Computed values

[DFT-PBEsol] Ga4Br7 (R-3m, #166), (0001) in-plane biaxial strain of +0.75%: effective mass of electrons = 0.48 m₀
[DFT-PBEsol] HfTaN2 (P-6m2, #187): near-Fermi-level density of states (DOS, window half-width ≈ 0.2 eV) = 0.329 states/eV per atom, average electron speed at the Fermi level = 4.860 10⁵ m/s
[SCAN] ZrWN (P3m1, #156): volume = 13.9 A^3/atom
[rev-vdW-DF2] ZrMoSe3Te (P3m1, #156), (0001) in-plane biaxial strain of -2.4%, no out-of-plane cell relaxation: near-Fermi-level density of states (DOS, window half-width ≈ 0.2 eV) = 0.637 states/eV per atom, E_strain = 10.83 meV atom⁻¹, mean in-plane stress σ_∥ (positive = tensile) = -3.094 GPa
[GFN1-xTB (tight binding)] GeSi3 (Pmn2_1, #31), (001) in-plane biaxial strain of +0.75% (remark: doubtful): effective mass of electrons = 0.33 m₀
[DFT-PBEsol] VNbO4 (Cmmm, #65), uniaxial ε_[100] = +2.4%, ε_⊥ = 0: magnetic moment = 0.30 μB per atom
[MACE-MPA-0+D3(BJ) (machine-learned potential)] half-Heusler yttrium platinum bismuth: volume = 24.6 A^3/atom
[DFT-PBE] Fe6AlAsN2 (I-42m, #121): volume = 10.5 A^3/atom
[DFT-PBEsol] MgLu2O4 (I4/mmm): calculated minimum direct band gap = 3.241 eV
[DFT (LDA)] NbHfS4 (P2/m), at 1 GPa: volume = 18.6 A^3/atom
[DFT-PBEsol] HfV3O8 (P-4m2, #115): crystal density = 6.613 g/cm³, average nearest-neighbour interatomic distance = 1.912 Å, a-axis length = 3.369 Å, lattice parameter c = 10.16 Å
[PBE+U] Mg2CdZn3O6 (P3m1, #156) (remark: doubtful): hole effective mass (harmonic mean over directions) = 1.333 m₀
[DFT-PBE] CuZnO2 (P-4m2, #115): near-Fermi-level density of states (DOS, window half-width ≈ 0.2 eV) = 0.626 states/eV per atom, average electron speed at the Fermi level = 1.897 10⁵ m/s, electron spin polarization in an energy window around E_F = -46.27 %, maximum local spin moment = 0.513 μB
[MACE-MPA-0+D3(BJ) (machine-learned potential)] Mo4SSe7 (P3m1, #156), (0001) in-plane biaxial strain of -3.6%: volume = 18.9 A^3/atom
[MS2] Cd3GeS4 (R3m, #160) (remark: doubtful: it includes the strain energy of another functional's geometry): ΔE_f = -0.46 eV/atom
[DFT-r2SCAN] FeCo (P-6m2, #187), with the lattice vectors of TiCo: calculated E_gap = 0.00 eV; vs observed: unstrained FeCo (phase not stated): band gap = 0 eV (metallic, no gap)
[DFT-PBE] Pt2Ga3 (P-3m1): volume = 17.0 A^3/atom; vs observed: volume = 15.95 Å³/atom (diffraction)
[SevenNet-l3i5 (machine-learned potential)] zircon-type cerium(III) vanadate, (100) in-plane biaxial strain of +1.6%: E_strain = 5.369 meV atom⁻¹, mean in-plane stress σ_∥ (positive = tensile) = 3.577 GPa
[PET-OMAD-S (machine-learned potential)] K2RbBiCl6 (Fm-3m, #225), at 3 gigapascals: volume = 32.7 A^3/atom
[DFT-PBEsol] Ga5AlN5P (P3m1): volume = 12.4 A^3/atom
[DFT-PBEsol] PtPdGe2 (Pmc2_1, #26), +2% [001] uniaxial strain: a-axis length = 3.604 Å, b lattice parameter = 6.111 Å, lattice parameter c = 5.842 Å, crystal density = 11.53 g/cm³, average nearest-neighbour interatomic distance = 2.496 Å, minimum distance from Pt to its nearest neighbors = 2.484 Å
[MACE-MPA-0 (machine-learned potential)] TaNiAl (Cmmm, #65) (remark: doubtful: it relaxed to a cell whose proportions differ from the given one's by over 8%; without LO-TO splitting): highest phonon wavenumber at q = 0 (without LO–TO splitting) = 334 cm-1
[PET-OMat-S (machine-learned potential)] MoCo2 (Fd-3m, #227) (remark: without LO-TO splitting): highest phonon wavenumber at q = 0 (without LO–TO splitting) = 394 cm-1
[DFT-PBE] hcp elemental tantalum (remark: without LO-TO splitting): highest phonon wavenumber at q = 0 (without LO–TO splitting) = 185 cm-1
[DFT-PBEsol] AgBiCl4, 2D slab, uniaxially strained by +4% along a shortest lattice vector, transverse dimensions unchanged: CBM depth below vacuum = 4.84 eV
[DFT-r2SCAN] anti-CdCl2-type dicesium oxide: softest optical mode frequency at q = 0 (negative if unstable) = 50.70 cm-1, ⟨ε_∞⟩ = 4.043, directionally averaged long-wavelength refractive index = 2.011
[DFT-r2SCAN] Ti2N2O (Cmc2_1, #36), (100) in-plane biaxial strain of -3%: calculated E_gap = 2.52 eV
[DFT-r2SCAN] C49 HfSi2 (Cmcm): volume = 16.2 A^3/atom; vs observed: volume = 16.23 Å³/atom (diffraction)
[MACE-MPA-0 (machine-learned potential)] B2 TiFe: VRH shear modulus G = 102.5 GPa, Young's modulus (Voigt–Reuss–Hill average) = 257.3 GPa, c11 = 341.0 GPa, c12 = 92.04 GPa, c44 = 89.99 GPa; vs observed: C11 = 310 GPa (B2 (CsCl type), ultrasonic resonance and velocity), C12 = 86 GPa (B2 (CsCl type), ultrasonic resonance and velocity), C44 = 74.9 GPa (B2 (CsCl type), ultrasonic resonance and velocity)
[PET-OMat-S (machine-learned potential)] C15 ZrNi2: softest optical mode frequency at q = 0 (negative if unstable) = 91.69 cm-1
[MACE-MPA-0 (machine-learned potential)] CuAg3O2 (R-3m): ΔE_f = -0.27 eV/atom
[DFT-PBEsol] TlSrHg2 (Fm-3m, #225), with the lattice vectors of NaSrHg2: softest optical mode frequency at q = 0 (negative if unstable) = 55.40 cm-1